compound; space group; case; functional; remark; result; experiment
IrCoGeSi(0 0 1) surface; P2₁, no. 4; 9.6 Å film; DFT (PBE); -; electron work function 4.72 eV; -
Ta2NbC3; P-3m1; neutral N interstitial, 24-atom cell, from the pure elements; DFT-LDA; doubtful: it includes the strain energy of another functional's geometry; E_f 3.10 eV; -
HfTi2NbSi8; Pm; neutral Si vacancy (site 1 of 8), 24-atom cell; r2SCAN meta-GGA; -; "average outward breathing displacement of the defect's nearest neighbours -0.071 Å; largest displacement of a host atom 0.402 Å"; -
beta-trisilicon tetranitride(0001) surface; P6₃/m, no. 176; 7.3 Å film; PBE0@PBE; -; E_vac − E_CBM 2.98 eV; Si3N4 (amorphous): electron affinity = 2.1 eV
wurtzite cadmium(II) telluride(101̄0) surface; P6₃mc, no. 186; 12.1 Å film; HSE06@PBE; -; computed band gap 1.82 eV; CdTe (P63mc): band gap = 1.47 eV (film, UV-Vis absorption)
In₄AsP₂N; P4̄2m, no. 111; -; DFT (PBEsol); -; average volume per atom 23.2 Å³ per atom; -
EuZn2PAs; P3m1; -; DFT (PBEsol); -; average volume per atom 19.8 Å³ per atom; -
delafossite silver indium oxide; -; -; DFT (PBEsol); -; "unit-cell parameter a 3.286 Å; cell length c 18.82 Å; volumetric mass density 7.213 g/cm^3; average nearest-neighbor distance 2.090 Å; shortest interatomic contact 2.059 Å"; a = 3.277, c = 18.887 Å (3-layer polytype, powder XRD)
Ga2Al2N3P; P3m1; -; PBE+D4; -; mean density of states in a window of roughly ±0.4 eV centred on E_F 0.070 states/eV per atom; -
La2HfTiO7; Imma; -; r2SCAN meta-GGA; doubtful; effective mass of electrons 1.66 m_e; -
Sn2Ge3Si3; P1; -; r2SCAN meta-GGA; -; mean density of states in a window of roughly ±0.4 eV centred on E_F 0.039 states/eV per atom; -
VCoSi(1 1 0) surface; F4̄3m, no. 216; 7.7 Å film; DFT (PBE); -; "average nearest-neighbor distance 2.269 Å; separation of the film's two opposite outermost atomic planes 5.667 Å; shortest interatomic contact 2.246 Å"; -
FeNi2; I4/mmm; -; DFT (PBE); -; "unit-cell parameter a 2.514 Å; cell length c 10.59 Å; volumetric mass density 8.598 g/cm^3; average nearest-neighbor distance 2.503 Å; shortest interatomic contact 2.503 Å"; FeNi2 (awaruite, Pm-3m): density = 8.1 g/cm³ (natural mineral, specific gravity, minor Co, S and SiO2)
HfTa₂NbC₄; C2/m, no. 12; neutral Hf_Ta, 32-atom cell; BLYP; -; mean density of states in a window of roughly ±0.4 eV centred on E_F 0.302 states/eV per atom; -
antifluorite dilithium selenide(1 1 1) surface; -; 17.2 Å film; DFT (PBEsol); -; E_vac − E_CBM 1.50 eV; -
HfSeS; -; atomically thin sheet; DFT (PBE); -; computed band gap 0.68 eV; -